Computed values

monoclinic TaNbC (Cm, #8) was studied in PET-OMAD-S (machine-learned potential), where its Hill shear modulus equals 121.6 GPa, its E_VRH equals 313.1 GPa, its ω_max(Γ) of the simulation cell equals 668.5 cm-1, its E_mix (ref. Nb2C and Ta2C, both P-31m) equals -4.770 meV/atom, its ν (Hill average) equals 0.287 and its longitudinal acoustic velocity (polycrystalline average) equals 5.943 km/s.

Within SevenNet-l3i5 (machine-learned potential), BaMnNiSbAs (C2221) is found to have a Hill shear modulus of 17.22 GPa, an E_VRH of 46.08 GPa, an ω_max(Γ) of the simulation cell of 219.9 cm-1, a ν (Hill average) of 0.338, a longitudinal acoustic velocity (polycrystalline average) of 3.289 km/s and a transverse sound velocity vt of the polycrystalline aggregate of 1.628 km/s.

Within PET-OMAD-S+D3(BJ) (machine-learned potential), hexagonal LiBa2AgAs2 (P-6m2, #187) is found to have a Hill shear modulus of 31.73 GPa, an E_VRH of 77.39 GPa, an elastic constant C11 of 101.4 GPa, an elastic constant C12 of 26.40 GPa, an elastic constant C13 of 28.85 GPa and an elastic constant C33 of 56.70 GPa.

tetragonal TaTi2Mo5 (I4/mmm, #139) was studied in EAM (force field), where its Hill shear modulus equals 94.78 GPa, its E_VRH equals 246.9 GPa, its elastic constant C11 equals 313.1 GPa, its elastic constant C12 equals 155.0 GPa, its elastic constant C13 equals 152.2 GPa and its elastic constant C33 equals 332.8 GPa.

Within PET-OMAD-S (machine-learned potential), hexagonal RbKNaP (P6_3mc, #186) is found to have a Hill shear modulus of 9.45 GPa, an E_VRH of 23.66 GPa, an elastic constant C11 of 33.47 GPa, an elastic constant C12 of 12.61 GPa, an elastic constant C13 of 9.64 GPa and an elastic constant C33 of 19.08 GPa.

Within PET-OMAD-S (machine-learned potential), orthorhombic Ta2PdSi2 (Immm, #71) is found to have a Hill shear modulus of 90.17 GPa, an E_VRH of 235.1 GPa, a ν (Hill average) of 0.304, a longitudinal acoustic velocity (polycrystalline average) of 5.232 km/s, a transverse sound velocity vt of the polycrystalline aggregate of 2.777 km/s and a ΘD (elastic) of 375.5 K.

Within PET-OMat-S (machine-learned potential), Hf3TiC2N2 (P4/mmm) is found to have a Hill shear modulus of 172.8 GPa, an E_VRH of 420.0 GPa, an elastic constant C11 of 483.6 GPa, an elastic constant C12 of 163.1 GPa, an elastic constant C13 of 107.2 GPa and an elastic constant C33 of 490.3 GPa.

cubic CsPN2 (Fd-3m, #227) was studied in DFT (r2SCAN), where its Hill shear modulus equals 138.5 GPa, its E_VRH equals 330.6 GPa, its elastic constant C11 equals 300.8 GPa, its elastic constant C12 equals 119.3 GPa and its elastic constant C44 equals 183.9 GPa.

monoclinic ordered Ba0.125Sr0.875Pb2 (Pm, #6) was studied in PET-OMat-S (machine-learned potential), where its Hill shear modulus equals 9.19 GPa, its E_VRH equals 24.76 GPa, its ν (Hill average) equals 0.347, its longitudinal acoustic velocity (polycrystalline average) equals 2.206 km/s, its transverse sound velocity vt of the polycrystalline aggregate equals 1.067 km/s and its ΘD (elastic) equals 109.3 K.

monoclinic ordered Sc0.25In0.25Al0.5N (Cm, #8) was studied in PET-OMat-S (machine-learned potential), where its Hill shear modulus equals 88.33 GPa, its E_VRH equals 222.0 GPa, its ν (Hill average) equals 0.257, its longitudinal acoustic velocity (polycrystalline average) equals 7.108 km/s, its transverse sound velocity vt of the polycrystalline aggregate equals 4.066 km/s and its ΘD (elastic) equals 614.6 K.

MgPt3O8 (R-3m) was studied in rVV10, where its Hill shear modulus equals 35.33 GPa, its E_VRH equals 91.69 GPa, its elastic constant C11 equals 262.7 GPa, its elastic constant C12 equals 78.22 GPa, its elastic constant C13 equals 32.84 GPa and its elastic constant C33 equals 58.08 GPa.

Within DFT (PBEsol), Hf4Ge4Se3S (I4mm) is found to have a Hill shear modulus of 82.37 GPa, an E_VRH of 202.7 GPa, an ω_max(Γ) of the simulation cell of 260.7 cm-1, an E_mix (ref. HfGeSe and HfGeS, both P4/nmm) of 9.561 meV/atom, a ν (Hill average) of 0.230 and a longitudinal acoustic velocity (polycrystalline average) of 4.899 km/s.

CuCNTe (P63mc) was studied in PET-OMat-S (machine-learned potential), where its Hill shear modulus equals 12.84 GPa, its E_VRH equals 34.35 GPa, its elastic constant C11 equals 44.91 GPa, its elastic constant C12 equals 23.09 GPa, its elastic constant C13 equals 17.68 GPa and its elastic constant C33 equals 140.0 GPa.

Within SevenNet-l3i5 (machine-learned potential), monoclinic Zn2Si2Bi3Sb (C2, #5) is found to have a Hill shear modulus of 11.20 GPa, an E_VRH of 30.50 GPa, a ν (Hill average) of 0.362, a longitudinal acoustic velocity (polycrystalline average) of 2.890 km/s, a transverse sound velocity vt of the polycrystalline aggregate of 1.344 km/s and a ΘD (elastic) of 142.9 K.

Within PET-MAD-S 1.6 (machine-learned potential), orthorhombic ordered Ga0.6In0.4P0.8Sb0.2 (Imm2, #44) is found to have a Hill shear modulus of 35.41 GPa, an E_VRH of 90.15 GPa, a ν (Hill average) of 0.273, a hardness (Vickers, empirical estimate) of 5.346 GPa, a longitudinal acoustic velocity (polycrystalline average) of 4.885 km/s and a transverse sound velocity vt of the polycrystalline aggregate of 2.729 km/s.

tetragonal Sr2ScTaO6 (P4/mmm, #123) was studied in SOGGA, where its Hill shear modulus equals 99.74 GPa, its E_VRH equals 249.0 GPa, its elastic constant C11 equals 283.1 GPa, its elastic constant C12 equals 120.6 GPa and its elastic constant C13 equals 79.69 GPa.

Within SevenNet-l3i5 (machine-learned potential), tetragonal LaPd2GeSi (I4mm, #107) is found to have a Hill shear modulus of 30.95 GPa, an E_VRH of 85.07 GPa, an elastic constant C11 of 159.8 GPa, an elastic constant C12 of 73.78 GPa, an elastic constant C13 of 100.9 GPa and an elastic constant C33 of 145.0 GPa.

Within PET-OMAD-S (machine-learned potential), orthorhombic Pt5Al (Cmmm, #65) is found to have a Hill shear modulus of 74.88 GPa, an E_VRH of 204.0 GPa, a ν (Hill average) of 0.362, a longitudinal acoustic velocity (polycrystalline average) of 4.286 km/s, a transverse sound velocity vt of the polycrystalline aggregate of 1.992 km/s and a ΘD (elastic) of 272.6 K.

Within PET-OMAD-S (machine-learned potential), rhombohedral Sc2Pd3Sn2 (R3m, #160) is found to have a Hill shear modulus of 34.57 GPa, an E_VRH of 93.99 GPa, an elastic constant C11 of 171.0 GPa, an elastic constant C12 of 98.87 GPa, an elastic constant C13 of 72.06 GPa and an elastic constant C33 of 176.3 GPa.

Within DFT (PBEsol), orthorhombic CaRuO3 (Cmcm, #63) is found to have a Hill shear modulus of 86.50 GPa, an E_VRH of 223.4 GPa, an ω_max(Γ) of the simulation cell of 660.3 cm-1, a ν (Hill average) of 0.291, a longitudinal acoustic velocity (polycrystalline average) of 7.151 km/s and a transverse sound velocity vt of the polycrystalline aggregate of 3.880 km/s.

orthorhombic W2Ag (Fmmm, #69) was studied in EAM (force field), where its Hill shear modulus equals 82.66 GPa, its E_VRH equals 218.3 GPa, its ν (Hill average) equals 0.320, its longitudinal acoustic velocity (polycrystalline average) equals 4.473 km/s, its transverse sound velocity vt of the polycrystalline aggregate equals 2.299 km/s and its ΘD (elastic) equals 299.1 K.

Within DFT (PBEsol), cubic Ca2AgSb (Fm-3m, #225) is found to have a Hill shear modulus of 27.86 GPa, an E_VRH of 69.52 GPa, an elastic constant C11 of 81.79 GPa, an elastic constant C12 of 28.03 GPa, an elastic constant C44 of 28.53 GPa and a ν (Hill average) of 0.248.

half-Heusler TiNiGe was studied in PET-OMAD-S (machine-learned potential), where its Hill shear modulus equals 82.61 GPa, its E_VRH equals 209.2 GPa, its elastic constant C11 equals 249.9 GPa, its elastic constant C12 equals 98.46 GPa, its elastic constant C44 equals 87.57 GPa and its ω_max(Γ) of the simulation cell equals 298.6 cm-1.

Measurements on TiO2 (P42/mnm) find a longitudinal speed of sound of 9.26 km/s (Voigt-Reuss-Hill average of measured elastic constants). Measurements on TiO2 (phase not stated) find a Poisson's ratio of 0.28 (polycrystal, 298 K). Measurements on TiO2 (rutile, P42/mnm) find a shear modulus of 112.4 GPa (ultrasonic) and a transverse speed of sound of 5.04 km/s (isotropic polycrystalline average). Measurements on TiO2 (tetragonal) find a Young's modulus of 287 GPa (293 K, polycrystal average from single-crystal data). Within PET-OMAD-S (machine-learned potential), TiO2-B is found to have a Hill shear modulus of 61.58 GPa, an E_VRH of 166.3 GPa, an energy difference ΔE relative to the anatase polymorph of 1.88 meV/atom, a ν (Hill average) of 0.351, a longitudinal acoustic velocity (polycrystalline average) of 8.450 km/s and a transverse sound velocity vt of the polycrystalline aggregate of 4.053 km/s.